DFT results

Ho2Cu3ScO6 (P63/mcm) | r2SCAN meta-GGA (remark: 4f levels left out) | theoretical Eg: 2.81 eV
GdAg16Cd7InSn7Te16Se16 (Cmm2) | r2SCAN+rVV10 | ΔHf: -0.34 eV per atom
alpha-VTeO4 (P21/c) | r2SCAN+U+rVV10 | layer exfoliation energy: 58.7 meV/Å^2
Mn6VSi11O30 (P-1) | r2SCAN+U | V/N: 9.9 Å³/atom
Rb2Rh2Cu4P5 (I4/mmm), (001) surface | r2SCAN meta-GGA | γ_surf: 0.40 J/m²
Ba6PbCo2W3O18 (P-3m1) | r2SCAN meta-GGA | magnetic moment per atom: 0.00 μB per atom
LiZn6IO4F12 (Pmmm) | r2SCAN+rVV10 | V/N: 11.3 Å³/atom
La8PdGe5 (I-4) | r2SCAN meta-GGA | V/N: 29.3 Å³/atom
Nb3N5 (Cmcm), interstitial H | r2SCAN meta-GGA (remark: in a cell of 32 atoms) | binding energy Eb of one inserted H atom: -0.15 eV | effective volume of one added hydrogen atom: 1.6 Å^3
TaMo7N12 (Cm) | r2SCAN meta-GGA | theoretical Eg: 0.00 eV
Na2HgF4 (Fd-3m) | r2SCAN+rVV10, averaged at 300 K | average effective mass of holes: 5.09 mₑ
Ta5N6 (C2/m) | r2SCAN meta-GGA | V/N: 11.1 Å³/atom; vs measured: Ta5N6 (P63/mcm): volume 10.92 Å³/atom (diffraction)
Li2Mg5In2O9 (C2/m) | r2SCAN+rVV10 | bulk modulus B0: 149 GPa
SrIn2GeN4 (I-42m) | HSE06 hybrid DFT | theoretical Eg (direct): 1.29 eV | theoretical band gap with SOC: 1.29 eV
GaMoTe2S (R3m) | HSE06 hybrid DFT | theoretical Eg (direct): 1.41 eV | theoretical band gap with SOC: 1.23 eV
Mn5Ga2N (Cmmm) | r2SCAN meta-GGA | energy relative to competing phases: 29 meV/atom | total density of states (TDOS) at EF: 0.35 per eV per atom
CsGa3Th3Te3 (C2/m) | r2SCAN+rVV10 | volumetric mass density: 7.16 g/cm^3 | energy relative to competing phases: 22 meV/atom | cohesion energy: 4.75 eV per atom | total density of states (TDOS) at EF: 0.29 per eV per atom
KNaGa2Te4 (C2/c) | r2SCAN+rVV10 | magnetic moment per atom: 0.00 μB per atom
CsGaC7Sb2 (C2/m) | r2SCAN+rVV10 | shear elastic modulus: 37 GPa | modulus of elasticity: 91 GPa
KAlTe2 (Fdd2) | HSE06 hybrid DFT | theoretical Eg (direct): 3.04 eV | theoretical band gap with SOC: 2.89 eV
GeSb6Te4 (R-3m), no spin | r2SCAN+rVV10 | ΔHf: -0.06 eV per atom
V14Ge7C8 (P-6m2), (0001)-oriented surface | the study of adsorption in HSE06+D4 (starting from r2SCAN's structures) | CO adsorption energy (HSE06+D4): -0.49 eV
Th2Pt2In (P4/mbm) | r2SCAN meta-GGA | magnetic moment per atom: 0.00 μB per atom
Pd6Cu4Au6B (Im-3m) | r2SCAN meta-GGA | ΔHf: -0.15 eV per atom
CuNiPtTe3 (C2/m) | r2SCAN+rVV10 | ΔHf: -0.15 eV per atom
hexagonal germanium dioxide, (0001)-oriented surface | r2SCAN meta-GGA | γ_surf: 0.84 J/m²
Ni2Sn (P63/mmc), (21-31)-oriented surface, spin-unpolarized | r2SCAN meta-GGA | γ_surf: 1.35 J/m²
Mg6Cd6Sn12P23I (P1) | HSEsol | ΔHf: -0.22 eV per atom
Cs2C2O4 (Pbam), (011) surface | r2SCAN+rVV10 | γ_surf: 0.29 J/m²
nickel phosphorus trisulfide (C2/m) | r2SCAN+rVV10 | sliding barrier ΔE_slide: 1.40 meV/Å^2 | energy barrier for interlayer sliding at the more resistant gap if two exist: 1.40 meV/Å^2
LiCu3ZnSi2S7 (Cc) | r2SCAN meta-GGA | theoretical Eg (direct): 0.97 eV
Zr4In2GaN2 (P3m1) | r2SCAN meta-GGA | bulk modulus B0: 129 GPa